Computed values

With DFT-r2SCAN, we obtain for CaPdAu4 (#216) an E_form of -0.44 eV per atom.

With DFT-PBEsol, we obtain for CdB2GeO6 (#148) a modulus of rigidity (Hill average) of 71.41 GPa, an E_Hill of 186.3 GPa, a stiffness matrix element C11 of 352.2 GPa, a stiffness matrix element C12 of 128.7 GPa and a stiffness matrix element C13 of 98.86 GPa.

Calculations on Li2AlInSe4 (#82) with PET-OMAD-S (machine-learned potential) (remark: without LO-TO splitting) yield a highest-frequency Γ mode without LO–TO splitting of 363 cm⁻¹.

With DFT-r2SCAN, we obtain for ZrIn3 (#139) (under biaxial strain of +2.4% in the (001) plane) (remark: without LO-TO splitting) a highest-frequency Γ mode without LO–TO splitting of 164 cm⁻¹.

Calculations on Rb2PdH6 (Fm-3m) with DFT (LDA) yield a theoretical VBM–CBM gap of 3.17 eV.

With DFT-HSE06, we obtain for NaSc2BiO6 (R3) (at 8 GPa) a cell parameter a of 5.384 Å, a lattice constant c of 14.33 Å, a mass density of 5.788 g/cm³, a mean NN distance of 2.053 Å, a distance from scandium to the closest atom in its first coordination shell of 2.006 Å and a largest Sc–ligand distance in the first coordination shell of 2.203 Å.

Calculations on Mg2LuNbO6 (R3) with optB86b-vdW (remark: doubtful) yield an average electron effective mass of 2.22 m0.

With PBEsol+SOC, we obtain for CrN (#139) a magnetization M of 0.00 μ_B/atom.

With optB88-vdW, we obtain for Cd2PtAg (#123) a density of states N(E) averaged over approximately EF ± 0.2 eV of 0.308 states/eV per atom.

In experiments on YSi2 (P6/mmm), the volume is 17.53 Å³/atom (diffraction). With PET-OMAD-S (machine-learned potential), we obtain for YSi2 (Fddd) a volume per atom of 18.7 Å³/atom.

With PBEsol+SOC, we obtain for rhombohedral PrAlO3 a magnetization M of 0.39 μ_B/atom.

With DFT-PBEsol, we obtain for Mg2Hg2SSe3 (#156) a volume per atom of 26.6 Å³/atom.

Calculations on Ba3Ca5Cd2 (#1) with DFT-r2SCAN yield an E_form of -0.11 eV per atom.

Calculations on TiGeO4 (I-4m2) (+2.4% biaxial strain in the (001) plane) with GW (G0W0@PBE) yield a theoretical minimum vertical band gap of 4.376 eV.

Calculations on TiAu5 (#65) (P = 5 GPa) with DFT (LDA) yield a density of states N(E) averaged over approximately EF ± 0.2 eV of 0.816 states/eV per atom, a spin polarisation in the vicinity of the Fermi level of 16.67 % and a largest single-site spin moment (m_max) of 0.301 μ_B.

Calculations on SrIn2 (Imma) with DFT-r2SCAN yield a λep of 0.328 and an electron mean free path at 300 K of 9.417 nm.